Simulation summary

CoNi2Sn4 (R-3m), Ni-site Al (AlNi), Al doping level: 25% by mTASK -> D(E) averaged from about 0.4 eV below to about 0.4 eV above EF 0.473 states/eV per atom
Ca2Ni4PAs3 (P-4m2) by SG4 -> D(E) averaged from about 0.4 eV below to about 0.4 eV above EF 0.580 states/eV per atom
K8Na3Tl13 (R-3m) by rMS-RPBEl (remark: doubtful: it includes the strain energy of another functional's geometry) -> formation energy -0.1 eV per atom
W2SnS4Se2 (Cm), 2D sheet, 1-layer by rev-vdW-DF2 (remark: doubtful) -> electron affinity χ 5.3 eV
ScAgTe2 (P2/m) by HSE06 -> calculated Eg (direct) 1.445 eV
Y4Ir2Pd (R-3m) by PET-MAD-S 1.6 (machine-learned potential) -> formation energy -0.9 eV per atom
FeCo2Ge2 (Pmma), Co-site Zn (ZnCo) (11-fold site), 1/12 substitution by r²SCAN -> substitutional energy 0.7 eV
Cs2NbBr2I4 (I4/mmm), Ta substituting for Nb, 1 in 4 by PBEsol -> D(E) averaged from about 0.4 eV below to about 0.4 eV above EF 0.736 states/eV per atom
Rh2Pt (P-3m1), (0001) slab, film thickness 19.9 Å by PBEsol -> D(E) averaged from about 0.2 eV below to about 0.2 eV above EF 1.659 states/eV per atom
CsLiTeBr4Cl2 (C2) by PBEsol (remark: doubtful) -> electron effective mass 1.46 m₀
La2ScAg (P4mm), neutral Ag on the Sc site (AgSc), 32-atom host supercell by r²SCAN -> D(E) averaged from about 0.4 eV below to about 0.4 eV above EF 1.249 states/eV per atom
Fe2Co3Ni2 (C2/m) by HSE06 (remark: doubtful: it includes the strain energy of another functional's geometry) -> formation energy -0.1 eV per atom
magnesium hexafluorostannate (MgSnF6) (R-3), (11-20) slab, film thickness 5.3 Å by r²SCAN (remark: doubtful: the cells may differ in a second way, such as a distortion that only some of them made, so their differences needn't come from the stated change) -> surface energy per unit area 0.6 J m⁻²
strontium hexafluorogermanate (SrGeF6) (Fm-3m) by PBEsol (remark: without LO-TO splitting) -> highest phonon wavenumber at q = 0 (without LO–TO splitting) 635 cm^-1
WSTe, W-site In (InW) (6-fold site) in a sheet, 1/12 substitution by r2SCAN+D3(BJ) -> ionization potential (IP) 4.9 eV
MgAg5Zn2 (I4/mcm) by r²SCAN -> lattice parameter a 7.010 angstrom, cell length c 10.91 angstrom
α-B (R-3m), Sn substituting for B (6-fold site), 1 in 48 by r²SCAN -> lattice parameter a 4.983 angstrom, cell length c 12.86 angstrom, mean dopant-site bond length (CN = 6) 2.147 angstrom, ΔV/V (per-atom volumes) 5.362 %
Ba2CoMoO6 (Fm-3m) by vdW-DF-cx -> D(E) averaged from about 0.4 eV below to about 0.4 eV above EF 0.339 states/eV per atom, spin polarization ratio near the Fermi energy -86.68 %, maximum atom-resolved spin moment 2.553 μ_B [experimental value: ordered moment = 2 μB (for Co, 4 K, neutron diffraction)]
ZnGa3Al12 (P4/mmm), neutral Al vacancy (site 4 of 5), 32-atom cell by HSE06 -> D(E) averaged from about 0.4 eV below to about 0.4 eV above EF 0.358 states/eV per atom
MnRuIrGe (F-43m), neutral Mn-on-Ru antisite, 32-atom cell by PBEsol+DMFT -> largest long-lived d-shell local moment in the paramagnetic state 3.598 μ_B, highest instantaneous on-site magnetic moment of the d electrons 3.752 μ_B
TaWMo2 (P4/mmm), (110) surface, 9.0 Å film by v2-sregTM -> vacuum work function 4.7 eV
Fe2CoPt5Ni4 (P1) by PBEsol -> D(E) averaged from about 0.4 eV below to about 0.4 eV above EF 1.053 states/eV per atom, spin polarization ratio near the Fermi energy -45.27 %, maximum atom-resolved spin moment 2.977 μ_B, energy relative to the composition-weighted average of FePt3Ni2 and FeCo3Ni2 in their P-1 forms -5.198 meV per atom
Hf2Mn3Ga (P63/mmc), Al substituting for Ga, 1 in 6 by r²SCAN -> D(E) averaged from about 0.4 eV below to about 0.4 eV above EF 0.843 states/eV per atom
CdSn7O8 (Pmm2), 2D sheet, 2-layer slab by HSE06 (remark: doubtful) -> ionization potential (IP) 5.0 eV
Ta2Mn (I4/mmm), (001) slab, film thickness 19.3 Å by r²SCAN -> vacuum work function 4.4 eV
Hg3S2F2 (I2_13), neutral interstitial F (F_i), 28-atom host supercell by r2SCAN+rVV10 (remark: doubtful) -> net μ_spin per cell 1 μ_B, maximum atom-resolved spin moment 0.360 μ_B
RuPtNi2Al4 (P4/mmm), neutral Ni vacancy (VNi) (site 1 of 2), supercell size: 32 atoms, reference: pure elements by r2SCAN+rVV10 -> defect formation energy 0.7 eV
Ca2Pd6Sb (C2/m) by LDA (remark: doubtful: it includes the strain energy of another functional's geometry) -> formation energy -0.6 eV per atom
HfTiS2 (Imm2) by LDA -> D(E) averaged from about 0.4 eV below to about 0.4 eV above EF 0.253 states/eV per atom
KLiRhF6 (P312) by GAM (remark: doubtful: it includes the strain energy of another functional's geometry) -> formation energy -2.2 eV per atom
Zr3CoRuSn3 (P-62c) by PET-OMat-S (machine-learned potential) -> speed of sound (shear waves, polycrystal) 2.502 km/s, Debye temperature ΘD from the average sound velocity 307.4 K
Pt3NiO8, neutral O vacancy (VO) (next to 1 Ni and 2 Pt) in a sheet, 36-atom host supercell by r²SCAN -> electron affinity χ 6.7 eV